Bi5Sr2Zn (I4mm, no. 107) by r2SCAN+rVV10 => imaginary part of the interband dielectric function at 0.5 eV 107, imaginary part of the interband dielectric function at 0.75 eV 67, imaginary part of the interband dielectric function at 1 eV 49, imaginary part of the interband dielectric function at 1.25 eV 32, imaginary part of the interband dielectric function at 1.5 eV 24, imaginary part of the interband dielectric function at 2 eV 13
AsBa2CdP (Cmc21, no. 36) by r2SCAN+rVV10 => Vzz(Cd) -6.38 ×10²¹ V/m², Cd quadrupolar asymmetry parameter ηQ 0.71, Vzz(As) 14.6 ×10²¹ V/m², As quadrupolar asymmetry parameter ηQ 0.96, As quadrupolar coupling constant CQ (absolute value) 110 MHz, position of the highest-frequency peak in the arsenic NQR spectrum 62.6 MHz
BaCl6LaNa (P-31c, no. 163) by r2SCAN+rVV10 => energy above the convex hull 106 meV/atom, cohesive energy 4.38 eV per atom, density 2.94 g cm⁻³
AlNiZnZr (F-43m, no. 216) by r²SCAN => mean atomic volume 15 Å³/atom
Nb2FePt (P4/mmm) by r²SCAN => imaginary part of the interband dielectric function at 3 eV 19, imaginary part of the interband dielectric function at 5 eV 12
Fe2IrMn (P4/mmm, no. 123) by r²SCAN => shortest Fe–Fe distance 2.58 Å, nearest-neighbour Mn–Ir distance 2.58 Å
alpha-rhenium(IV) oxide by r²SCAN => ratio of bulk modulus to shear modulus 1.89, longitudinal acoustic velocity 5.94 km/s, shear wave velocity 3.31 km/s, average sound velocity 3.69 km/s, characteristic Debye temperature Θ 496 K, κph,min 1.4 W/m-K [experiment: ReO2 (Pbcn): Debye temperature = 560 K (by low-temperature heat capacity, on a single crystal)]
LiBeBO3 (P-1) by r²SCAN => stiffness coefficient c44 38.9 GPa, stiffness coefficient c55 35.2 GPa, stiffness coefficient c66 105 GPa, stiffness coefficient c14 -0.2 GPa, stiffness coefficient c15 -34.5 GPa, stiffness coefficient c16 -0.3 GPa
Al2As2Ca (R-3m, no. 166) by r2SCAN with spin–orbit coupling => bandgap (r2SCAN, SOC included) 0.48 eV
Mg3N4Np (I4/mmm, no. 139) by r2SCAN shifted to the HSE06 gap => refractive index n (λ → ∞) 2.60, electronic dielectric constant 6.75, optical constant n at 589 nm 2.77, Δn(λ → ∞) 0.057, 589 nm birefringence 0.007, threshold energy for direct absorption of 1 per micrometer 3.02 eV
B2O6ScSr (R-3, no. 148) by r²SCAN => Bader volume averaged over Sr sites 17.2 Å³, Bader volume averaged over Sc sites 8.3 Å³, Bader volume averaged over B sites 1.6 Å³, Bader volume averaged over O sites 15.6 Å³
GdSb2O4I (P4/mmm) by r²SCAN => Sb 5p orbital occupancy per atom 1.5, centre of gravity of the occupied Sb 5p states with respect to the top of the valence band -4.52 eV, O 2p orbital occupancy per atom 5.0, centre of gravity of the occupied O 2p states with respect to the top of the valence band -3.91 eV, I 5p orbital occupancy per atom 5.4, centre of gravity of the occupied I 5p states with respect to the top of the valence band -1.64 eV